DFT results

We ran SevenNet-0 (machine-learned potential) on NpF<sub>3</sub> (P6<sub>3</sub>/mmc) and found that its volume is 14 Å³/atom.
When ordered Sc<sub>2</sub>Te<sub>0.25</sub>Se<sub>0.75</sub> (I4mm) is calculated with MACE-MPA-0 (machine-learned potential), the volume is 23 Å³/atom.
We ran GGA-PBEsol on Y2SSe2 (C2/m) and found that its volume is 27 Å³/atom.
We ran GGA-PBEsol on Ta<sub>2</sub>NiMo<sub>6</sub> (C2/m) and found that its volume is 15 Å³/atom.
When Hf4InC2Bi (P-6m2) is calculated with rMS-RPBEl, the volume is 18 Å³/atom.
We ran GGA-PBEsol on Ta<sub>5</sub>Al (Cmmm) (+1.5% uniaxial strain along [010]) and found that its volume is 17 Å³/atom.
We ran DFT-LDA on RbNaMoF<sub>6</sub> (P312) and found that its volume is 17 Å³/atom.
We ran r²SCAN on vacancy-ordered double perovskite Cs<sub>2</sub>SnBr<sub>6</sub> and found that its volume is 37 Å³/atom.
When CrMoAs<sub>2</sub> (Pmc2<sub>1</sub>) is calculated with r²SCAN, the volume is 15 Å³/atom.
When ordered Sn<sub>0.125</sub>Ge<sub>0.125</sub>Si<sub>0.75</sub> (I-4) (-1.2% biaxial strain in the (100) plane) is calculated with GFN1-xTB (tight binding), the volume is 23 Å³/atom.
When ZrSe<sub>3</sub> (P2<sub>1</sub>/m) is calculated with rev-vdW-DF2, the volume is 24 Å³/atom. Experimentally, it has a volume of 23.89 Å³/atom (diffraction).
When ordered WS<sub>0.5</sub>Se<sub>1.5</sub> (C2/m) is calculated with r2SCAN+D3(BJ), the volume is 20 Å³/atom.
We ran EAM (force field) on Co<sub>4</sub>Cu (R-3m) and found that its volume is 11 Å³/atom.
We ran rigid-ion Morse (force field) on Al<sub>2</sub>Ti<sub>2</sub>O<sub>7</sub> (Fd-3m) and found that its volume is 10 Å³/atom.
When Ru<sub>3</sub>Ag<sub>2</sub>Co<sub>2</sub> (C2/m) is calculated with GGA-PBEsol, the volume is 14 Å³/atom.
When Cd5HgS3Se3 (P3m1) is calculated with Stillinger-Weber (force field), the volume is 26 Å³/atom.